| compound | symmetry | case | method | result | experiment |
|---|---|---|---|---|---|
| Sc2Zr3CSb3 | P63/mcm | - | DFT (r2SCAN) | magnetization M 0.06 μB per atom | - |
| MnCsPO4 | Pna21 | - | hybrid DFT (HSE06) | calculated E_g 5.02 eV | - |
| Ruddlesden-Popper Fe2Sr3O6 | I4/mmm | bands: r2scan | constrained RPA (on r2SCAN's bands without spin) | partially screened Coulomb interaction U of the frontier d bands (cRPA) 4.0 eV; J_H (cRPA, frontier d bands) 0.41 eV; U/W for the frontier d manifold in the constrained random-phase approximation 0.81; interionic electron-transfer cost normalised to the hopping-induced spread of the orbitals 2.91 | - |
| Li2Co2O5 (lithium cobalt oxide) | P-1 | - | r2SCAN+U | magnetization M 0.00 μB per atom | - |
| AgTiCl6 (silver titanium chloride) | P21 | - | r2SCAN+U | magnetization M 0.00 μB per atom | - |
| double perovskite AgCs2SbCl6 | - | - | DFT-PBE | calculated E_g 1.39 eV | - |
| TiCoH4 (titanium cobalt hydride) | Cmcm | - | DFT (r2SCAN) | ΔH_f -0.15 eV per atom | - |
| Ni2OsC6N6 | P-31m | - | DFT-PBEsol | average volume per atom 12.5 Å³/atom | - |
| KCu4As2 | R-3m | - | DFT (r2SCAN) | average volume per atom 17.8 Å³/atom | - |
| Pa2CoP2 (protactinium cobalt phosphide) | P63/mmc | - | DFT (r2SCAN) | bulk modulus 160 GPa | - |
| TaMoS (tantalum molybdenum sulfide) | P4/nmm | - | DFT-PBE | calculated density 9.21 g/cm3; E_hull (compound itself excluded from the hull) 295 meV atom⁻¹; crystal binding energy relative to isolated atoms 6.18 eV per atom; total DOS at the Fermi energy 0.58 per eV per atom | - |
| Co-Rh-Ir compound CoRh2Ir2 | P4/nmm | - | DFT (r2SCAN) | calculated E_g 0.00 eV | - |
| InCuLaBa2O7 | I4mm | - | DFT (r2SCAN) | ΔH_f -2.27 eV per atom | - |
| Mn3Bi2Sb (manganese bismuth antimonide) | P63/mmc | - | DFT (r2SCAN) | ΔH_f -0.10 eV per atom | - |
| GdScTa2B6 (gadolinium scandium tantalum boride) | Pm | - | DFT (r2SCAN) | modulus of rigidity 162 GPa; Young's modulus 380 GPa | - |
| Ti3B2O | Cmmm | - | DFT-PBE | average volume per atom 10.4 Å³/atom | - |
| orthorhombic Sr2Si | - | - | LAK | magnetization M 0.00 μB per atom | - |
| InP (indium phosphide) | - | - | r2SCAN+rVV10 | bulk modulus 71 GPa | bulk modulus 71.1 GPa |
| Th4Si3Cl2 | P-3m1 | - | r2SCAN+rVV10 | calculated E_g 0.00 eV | - |
| Rb-Li-Pt compound RbLiPt | P4/nmm | - | hybrid DFT (HSE06) | calculated smallest direct band-gap energy E_g,dir 1.24 eV | - |
| Mg2CrRuO6 | R3 | - | r2SCAN+U | magnetization M 0.00 μB per atom | - |
| KCaP (potassium calcium phosphide) | P4/nmm | - | DFT-PBE | calculated density 1.92 g/cm3; E_hull (compound itself excluded from the hull) -58 meV atom⁻¹; crystal binding energy relative to isolated atoms 2.90 eV per atom | - |
| BaPbV2O6 (barium lead vanadium oxide) | Pmm2 | - | r2SCAN+U | modulus of rigidity 42.2 GPa; Young's modulus 104 GPa | - |
| GaSi8P | R3m | - | DFT (r2SCAN) | magnetization M 0.00 μB per atom | - |
| Gd-Tl compound GdTl | P4/mmm | - | DFT (r2SCAN) | magnetization M 0.00 μB per atom | - |
| SnCl2F2 | Cmce | - | hybrid DFT (HSE06) | calculated E_g 3.94 eV | - |
| Sc-V-Ga compound ScV2Ga4 | I4/mmm | - | DFT-PBE | magnetization M 0.00 μB per atom | - |
| double perovskite Cs2BiInBr6 | Fm-3m | - | hybrid DFT (HSE06) | calculated smallest direct band-gap energy E_g,dir 0.72 eV | - |
| Ba2SbTe | P21/c | - | DFT (r2SCAN) | ΔH_f -1.61 eV per atom | - |
| CsAsSO6 | Cmcm | - | r2SCAN+rVV10 | average volume per atom 16.0 Å³/atom | - |
| Th-Pd-Pb compound ThPdPb | F-43m | - | DFT (r2SCAN) | magnetization M 0.00 μB per atom | - |
| SrMnO3 (strontium manganese oxide) | R-3m | - | r2SCAN+U | ΔH_f -2.33 eV per atom | - |